Computed values

PBEsol gives TlErSe2 in R-3m an avg. Fermi velocity v_F of 0.907 10⁵ m/s and a largest atomic spin magnetic moment of 2.661 Bohr magnetons.
vdW-DF2 gives Hg2Pt in P4/mmm (-3% uniaxial strain along [110]) (remark: doubtful) an avg. Fermi velocity v_F of 9.784 10⁵ m/s.
LDA predicts that MnCdTe2 in P-3m1 has an avg. Fermi velocity v_F of 3.711 10⁵ m/s, a degree of spin polarisation around E_F of -10.04 % and a largest atomic spin magnetic moment of 3.814 Bohr magnetons.
PBEsol gives Mn2SSe in P3m1 (+0.8% biaxial strain in the (10-10) plane) (remark: not the ground state) an avg. Fermi velocity v_F of 1.735 10⁵ m/s, a largest atomic spin magnetic moment of 4.220 Bohr magnetons, a strain energy per atom of 0.369 meV atom⁻¹ and a mean biaxial stress (tension positive) of 0.495 GPa.
PBEsol predicts that Ni3Si in Pm-3m (on the lattice of Ni3Ge) has an avg. Fermi velocity v_F of 1.623 10⁵ m/s and a largest atomic spin magnetic moment of 0.000 Bohr magnetons.
r2SCAN gives Ag in Fm-3m an avg. Fermi velocity v_F of 14.68 10⁵ m/s, a modulus of rigidity (Hill average) of 29.78 GPa, a VRH Young's modulus of 81.59 GPa, a stiffness matrix element C11 of 125.7 GPa, a stiffness matrix element C12 of 94.05 GPa and a stiffness matrix element C44 of 45.43 GPa. In the lab, it shows a shear modulus of 29 GPa (fcc), a Young's modulus of 75.8 GPa (fcc), a C11 of 124 GPa (single crystal, 300 K), a C12 of 92 GPa (cubic, single crystal, 298 K, adiabatic) and a C44 of 46.12 GPa (300 K, adiabatic).
r2SCAN predicts that ScZr3 in Pm-3m (on the lattice of CeZr3) has an avg. Fermi velocity v_F of 2.882 10⁵ m/s.
PBE predicts that InAg3 in Cmmm (remark: doubtful) has an avg. Fermi velocity v_F of 10.32 10⁵ m/s.
PBE+D3(BJ) predicts that zirconium monobromide in R-3m (+2.4% biaxial strain in the (0001) plane) has an avg. Fermi velocity v_F of 1.608 10⁵ m/s, a strain energy per atom of 11.56 meV atom⁻¹ and a mean biaxial stress (tension positive) of 3.118 GPa.
PBEsol predicts that FeNi in P-6m2 (-2.4% uniaxial strain along [1-100]) has an avg. Fermi velocity v_F of 3.337 10⁵ m/s, a degree of spin polarisation around E_F of -42.92 %, a largest atomic spin magnetic moment of 2.380 Bohr magnetons, a strain energy per atom of 4.256 meV atom⁻¹ and an axial stress under uniaxial loading (tensile positive) of -5.033 GPa. When unstrained Fe0.5Ni0.5 (alloy, Fm-3m) is measured, the ordered moment is 2.54 μB (single crystal, for Fe, 300 K, disordered, neutron scattering).
PBEsol gives AgAuCuBi in P3m1 (on the lattice of AgAuCuSn) (remark: doubtful) an avg. Fermi velocity v_F of 9.897 10⁵ m/s.
SCAN predicts that δ-SnAu (-4.5% biaxial strain in the (11-20) plane) (remark: doubtful) has an avg. Fermi velocity v_F of 10.71 10⁵ m/s.
PBE predicts that PdCoNi2 in P-6m2 has an avg. Fermi velocity v_F of 2.656 10⁵ m/s, a degree of spin polarisation around E_F of -71.68 %, a largest atomic spin magnetic moment of 1.814 Bohr magnetons, an intraband plasma frequency ω_p (isotropic average) of 5.935 eV, a Drude ħω_p (ab-plane component) of 6.365 eV and a c-axis unscreened plasma energy of 4.963 eV.
PBEsol predicts that manganese telluride in P6_3/mmc (-0.5% biaxial strain in the (0001) plane) has an avg. Fermi velocity v_F of 3.157 10⁵ m/s, a largest atomic spin magnetic moment of 3.557 Bohr magnetons, a strain energy per atom of 0.431 meV atom⁻¹ and a mean biaxial stress (tension positive) of -0.357 GPa. In the lab, MnTe (P63/mmc) shows an ordered moment of 4.62 μB (for Mn, at 2 K, by neutron diffraction, on a single crystal).
WC predicts that PbZnTe2 in R-3m (on the lattice of PbCdTe2) has an avg. Fermi velocity v_F of 4.873 10⁵ m/s.
PBEsol predicts that CuSiSb2 in P4/mmm (at 2 GPa) (remark: doubtful) has an avg. Fermi velocity v_F of 10.13 10⁵ m/s.
LAK predicts that CoFe3 in Pm-3m (remark: doubtful) has an avg. Fermi velocity v_F of 3.121 10⁵ m/s.
PBE predicts that NaCl-type cadmium selenide has an avg. Fermi velocity v_F of 4.124 10⁵ m/s, a modulus of rigidity (Hill average) of 27.39 GPa, a VRH Young's modulus of 71.46 GPa, a stiffness matrix element C11 of 102.8 GPa, a stiffness matrix element C12 of 40.08 GPa and a stiffness matrix element C44 of 25.01 GPa. As measured, CdSe (P63mc) has a shear modulus of 15.3 GPa and a Young's modulus of 42 GPa.
WC predicts that Cu3Au-type Cu3Pt (on the lattice of PtNi3) (remark: doubtful) has an avg. Fermi velocity v_F of 5.931 10⁵ m/s.
PBEsol predicts that 4H-gold (remark: doubtful) has an avg. Fermi velocity v_F of 12.92 10⁵ m/s.
LDA predicts that titanium nitride in P6_3/mmc (on the lattice of ZrN) (remark: doubtful) has an avg. Fermi velocity v_F of 2.954 10⁵ m/s.
revPBE gives Al3Ir in Pm-3m (remark: doubtful) an avg. Fermi velocity v_F of 9.370 10⁵ m/s.
LDA gives rock-salt silver fluoride in Fm-3m an avg. Fermi velocity v_F of 2.242 10⁵ m/s.
PBE predicts that anti-CdI2-type tantalum hemicarbide (-1.2% biaxial strain in the (0001) plane) (remark: doubtful) has an avg. Fermi velocity v_F of 4.022 10⁵ m/s.